First-principles data

DFT-r2SCAN gives the (100) surface of Ta2W2CN3 (Imm2) (4.4 Å film) an average DOS within approximately ±0.2 eV of the Fermi level of 0.661 states/eV per atom.

PBE+D3 gives a freestanding sheet of 10H-PbI$_{2}$ (3 layers) a conduction band minimum below the vacuum level of 3.9 eV.

DFT-PBEsol predicts that GaAlB$_{2}$N$_{4}$ (Cm) has a lattice constant a of 10.51 Å, a cell length b of 2.827 Å and a c of 5.015 Å.

PBE+D3(BJ) gives ScNbS$_{2}$Se$_{2}$ (Pm) a volume per atom of 21 A^3/atom.

PBE0@PBE predicts that In$_{2}$AlSb$_{3}$ (indium aluminum antimonide) (P3m1) has a theoretical band gap of 1.6 eV.

DFT-r2SCAN gives Ga$_{5}$AlN$_{6}$ (gallium aluminum nitride) (P3m1) a theoretical largest spacing between adjacent energy levels near the Fermi level of 2.613 eV and a theoretical occupied-unoccupied gap of 2.613 eV.

DFT-r2SCAN predicts that Li substituting for Mg in MgCNi3 (Pm-3m) (25% Li) (remark: doubtful) has an average DOS within approximately ±0.4 eV of the Fermi level of 0.650 states/eV per atom.

GLLB-SC gives MgCd$_{2}$ZnS$_{4}$ (magnesium cadmium zinc sulfide) (P3m1) an orientationally averaged effective hole mass (harmonic average) of 0.609 m0.

SCAN predicts that a tetragonal HfO$_{2}$(100) slab (9.0 Å film) has an ionization potential (IP) of 5.4 eV.

DFT-PBE gives ordered Ga$_{0.5}$Al$_{0.5}$N (P3m1) a lattice constant a of 3.172 Å, a c of 5.143 Å, a crystal density of 4.621 g/cm³, a mean nearest-neighbor separation of 1.922 Å and a shortest nearest-neighbor distance of 1.909 Å.

DFT-PBE predicts that face-centered cubic Pd has a volume per atom of 15 A^3/atom. As measured, it has a volume of 14.75 Å³/atom (diffraction).

B3LYP predicts that a silver dopant on a silicon site ($\mathrm{Ag_{Si}}$) (site 2 of 2) in ordered Ge$_{0.25}$Si$_{0.75}$O$_{2}$ (Cmmm) (1 in 6) (remark: doubtful: the run may have ended in a false, metastable or unconverged electronic or spin state) has a theoretical largest spacing between adjacent energy levels near the Fermi level of 3.199 eV, a theoretical occupied-unoccupied gap of 0.000 eV, a net spin magnetisation per cell of 0.000 μ_B and a largest single-site spin moment (m$_{max}$) of 0.000 μ_B.

DFT-PBEsol gives a (110) slab of KNaLi$_{2}$Te$_{2}$ (potassium sodium lithium telluride) (Pmma) (9.3 Å film) an ionization potential (IP) of 4.3 eV.

DFT-r2SCAN predicts that CrB-type ZrSi has an average DOS within approximately ±0.4 eV of the Fermi level of 0.321 states/eV per atom.

HSE06@PBE gives In$_{2}$Si$_{2}$O$_{7}$ (C2/m) a theoretical band gap of 4.8 eV.

HSE06@PBE predicts that a freestanding sheet of Bi$_{2}$InSbTe$_{6}$ (remark: doubtful) has a conduction band minimum below the vacuum level of 4.7 eV.

PET-OMAD-S (machine-learned potential) predicts that a cadmium dopant on an indium site ($\mathrm{Cd_{In}}$) (11-fold site) in Ni-In compound Ni$_{2}$In$_{3}$ (P-3m1) (1 in 18) has a ΔE$_{sub}$ of 0.2 eV.

EAM (force field) gives the Fe-Co compound Fe$_{3}$Co$_{2}$ (Fmmm) a volume per atom of 11 A^3/atom.

DFT-PBEsol gives the Pd-Bi compound PdBi (P6$_{3}$/mmc) an average DOS within approximately ±0.4 eV of the Fermi level of 0.513 states/eV per atom.

rev-vdW-DF2 predicts that WMo$_{2}$S$_{3}$Se$_{3}$ (Cm) (remark: doubtful) has an electron effective mass m* of 0.55 m0.

DFT (LDA) predicts that a neutral missing sulfur atom ($\mathrm{V_{S}}$) (site 2 of 3) in ordered Sb$_{2}$S$_{1.5}$Te$_{1.5}$ (Cm) (30-atom cell) has a theoretical occupied-unoccupied gap of 0.097 eV.

PBEsol+D3(BJ) gives an In$_{2}$GaAs$_{2}$Sb(010) slab (Imm2) (19.6 Å film) an ionization potential (IP) of 4.5 eV.

DFT-PBE gives ordered Cd$_{0.5}$Hg$_{0.5}$S (Pmm2) a theoretical occupied-unoccupied gap of 0.187 eV.

DFT-PBEsol gives CsRbMnHgF$_{6}$ (F-43m) a volume per atom of 20 A^3/atom.

DFT-PBE predicts that a (100) slab of CaCu$_{2}$Si$_{2}$ (calcium copper silicide) (I4/mmm) (8.1 Å film) has an average DOS within approximately ±0.2 eV of the Fermi level of 0.414 states/eV per atom.

DFT (LDA) gives a carbon dopant on a nitrogen site ($\mathrm{C_{N}}$) (next to 3 Si) in ordered Ge$_{1.5}$Si$_{1.5}$N$_{4}$ (P-6) (1 in 16) a largest single-site spin moment (m$_{max}$) of 0.342 μ_B.

PET-MAD-S 1.6 (machine-learned potential) gives CaCdF$_{4}$ (calcium cadmium fluoride) (Pmmn) a formation energy of -3.4 eV/atom.

DFT-PBEsol predicts that a neutral missing nitrogen atom ($\mathrm{V_{N}}$) (next to 3 Hf and 3 Zr) in ordered Hf$_{0.6}$Zr$_{0.4}$N (C2/m) (30-atom cell) (remark: doubtful: it relaxed to a cell whose proportions differ from the given one's by over 8%) has an average DOS within approximately ±0.4 eV of the Fermi level of 0.315 states/eV per atom.

HSE06@PBE gives Sn$_{2}$Ge$_{3}$Se$_{3}$Te$_{2}$ (Cm) (remark: doubtful: the step to a band edge, which was taken from another method's bands, may not hold here) a theoretical largest spacing between adjacent energy levels near the Fermi level of 0.284 eV and a theoretical occupied-unoccupied gap of 0.284 eV.

PET-OMat-S (machine-learned potential) predicts that NiRu$_{3}$Si$_{8}$ (nickel ruthenium silicide) (Pm-3m) (remark: doubtful: the cell and its end members may not have kept one structure) has an energy of mixing ΔE$_{mix}$ (reference states: NiSi$_{2}$ and RuSi$_{2}$, both in space group Fm-3m) of -19.18 meV per atom.

revPBE gives a β-MoSi$_{2}$(0001) slab (4.4 Å film) a work function of 4.1 eV. Experiment gives MoSi2 (I4/mmm) a work function of 4.73 eV.

DFT-r2SCAN gives a Ge$_{2}$Si$_{3}$C$_{3}$Sn$_{2}$(11-20) slab (R3m) (5.4 Å film) (remark: doubtful: it includes the strain energy of another functional's geometry) a surface energy per unit area of 1.1 J m-2.